Simulation summary

formula, space group, system, method, atomic volume [A^3/atom], measured
HfMo2Si6, C222, -, MS2, 14, -
AgCd2Y3, P4/mmm, -, GGA-PBEsol, 24, -
AuCs2Cl, Cmcm, -, LDA, 37, -
Zr5TiC3, R3, -, SevenNet-0 (machine-learned potential), 17, -
MnP-type platinum monogermanide, Pnma, -, PET-OMat-S (machine-learned potential), 17, volume 16.08 Å³/atom (diffraction)
Ni2PtSi4, R-3m, at a pressure of 9 GPa, r²SCAN+rVV10, 13, -
Sc2MgO4, Cmcm, -, GGA-PBEsol, 11, -
W2GaCuO6, R3, -, HSE06, 10, -
K2CaSnS4, P2/m, -, HSE06, 25, -
PdRh, P3m1, -, MACE-MPA-0 (machine-learned potential), 15, -
AuNiTaTi, P4mm, -, r²SCAN-L, 16, -
α-quartz silica, -, -, PET-MAD-S 1.6 (machine-learned potential), 13, volume 12.54 Å³/atom (diffraction)
Ga2Cu2YMg, P-3m1, -, r²SCAN+rVV10, 17, -
Ag2GeSe2Te, Imm2, -, PET-OMAD-S (machine-learned potential), 27, -
K2AsF5, I4mm, -, r²SCAN, 17, -
Zn3Hg3Se4Te2, Cm, at a pressure of 0.5 GPa, GGA-PBEsol, 27, -
In2AgCuS4, I-4, -, GGA-PBEsol, 22, -
Pd4Se, P-42_1c, -, r²SCAN+SOC, 16, -
fluorite cadmium fluoride, -, uniaxial strain ∥ [111]: -0.75%, rev-vdW-DF2, 13, unstrained CdF2 (Fm-3m): volume 13.03 Å³/atom (diffraction)
HP-Bi2O3, P31c, -, HSE06, 16, Bi2O3 (P-421c): volume 16.88 Å³/atom (diffraction)
Au4GeBi2S, I4/mmm, -, GGA-PBEsol, 21, -
ordered Cs0.25Rb0.75Br2, Cm, -, r²SCAN, 43, -
CuSrBaSb2, Cmc2_1, -, r²SCAN, 33, -
In4N2AsSb, Pmm2, -, r²SCAN+rVV10, 22, -
Ag2SnSTe2, P3m1, -, rev-vdW-DF2, 25, -
Ga4BAs5, I-4m2, uniaxial strain ∥ [100]: -2%, r²SCAN, 21, -
MgTiGa2, P4/mmm, -, HSE06, 16, -
GaRh2Hf, I4/mmm, -, r²SCAN, 15, -
SiC, I212121, -, HSE06, 11, SiC (R3m): volume 10.35 Å³/atom (diffraction)
B3 magnesium selenide, -, -, r²SCAN, 26, -
Cu2Ni, I4/mmm, uniaxial strain ∥ [110]: -2.4%, MEAM (force field), 11, -
Ag5Al, P4/mmm, -, PET-MAD-S 1.6 (machine-learned potential), 17, -